Calculations on antimony(V) chloride (SbCl5) in P63/mmc with HSE06 yield a smallest HSE06 direct gap between the first and second conduction bands near the band edge (up to 5 eV) of 0.11 eV and a limited electron m*_DOS (HSE06) of 0.471 mₑ.

With r²SCAN+U with independent particles and HSE06's gap, we obtain for TiV2O4 in Fd-3m (gap: HSE06, wavelength: 589, thickness: 50) an α(589 nm) of 0.00 per μm, a theoretical maximum solar cell efficiency for a film 50 nm thick of 13.2 % and a high-frequency dielectric constant ε∞ in the independent-particle approximation of 6.14.

Calculations on KFe2S3 in Cmcm with time-dependent r²SCAN yield a main EELS peak energy (TDDFT) of 19.5 eV.

Calculations on Ta3S2 in I4/mmm with the Boltzmann equation for a metal (on r²SCAN's electron-phonon coupling, with PBEsol's spin-orbit correction) yield a ρ(300 K) for 8 nm × 8 nm wire (r2SCAN, SOC-corrected where applicable) of 38.9 μΩ·cm, an electron transport relaxation time τtr at 300 K (Drude model, r2SCAN, incl. any SOC correction) of 7.6 fs, a maximum-to-minimum directional resistivity ratio from r2SCAN with any spin-orbit coupling correction of 14.02 and an electrical resistivity due to phonon scattering at 300 K in the direction of highest conductivity (r²SCAN plus any spin-orbit coupling correction) of 25.55 μΩ·cm.

With r²SCAN, we obtain for Sb3Te2 in P-3m1 (wavelength: 633, thickness: 10) (remark: only rough, in a semimetal) a principal plasma energy ratio ħω_p,mid/ħω_p,max of 1.

Calculations on V3Te in Pm-3n with r²SCAN yield a principal plasma energy ratio ħω_p,mid/ħω_p,max of 1, a total solar absorptance of a smooth, flat surface of 37 %, a visible light transmission (VLT) at 200 nm film thickness of 0.00 %, a localised surface plasmon Q factor (−ε1/ε2) for 555 nm light of 0.17, a R at 555 nm of 64 % and a polarization contrast in reflectance at 555 nm of 0 points.

With DD-r²SCANH with spin-orbit coupling, we obtain for LiLa(CN2)2 in P21/m a DD-r²SCANH direct–fundamental gap difference Eg,dir − Eg of 0.11 eV.

Calculations on C8N2F4 in P212121 with r²SCAN+rVV10 yield a D_calc of 1.89 g/cm^3, a formation energy with respect to competing phases of 406 meV per atom and an E_coh of 5.67 eV per atom.

With anisotropic Eliashberg theory in r²SCAN, we obtain for BaNb4O6 in P4/mmm an anisotropic Eliashberg Tc with the r2SCAN functional (incl. SOC correction, if any) of 0.0 K.

With r²SCAN, we obtain for Sc2CuAl3 in R-3m an enthalpy of formation of -0.52 eV per atom.

Calculations on ordered LiSn0.5Si0.5S2 in I-42m with HSE06 yield a calculated lowest direct bandgap of 2.57 eV.

With r²SCAN, we obtain for the Bi2In4O9(201) surface in Pbam a surface energy γ of 0.81 J/m^2.

With r²SCAN, we obtain for chalcopyrite NaPN2 in I-42d a V/N of 10.8 Å³/atom. Experimentally, it has a volume of 10.78 Å³/atom (diffraction).

With HSEsol, we obtain for Ga4SnSb2Te in I-42m a total magnetic moment per atom of 0.00 Bohr magnetons per atom.

With r²SCAN+rVV10, we obtain for the Co3Ni13(111) surface in Im-3m a surface energy γ of 2.49 J/m^2.

With r²SCAN+rVV10, for the best-conducting or the mean polarisation, we obtain for Ti3PtN in Cmcm (remark: above a zero of ε1 at 3.25 eV that is too damped to count) a ħω_p of the lowest plasmon (most conductive polarisation or polarisation average) of 14.21 eV.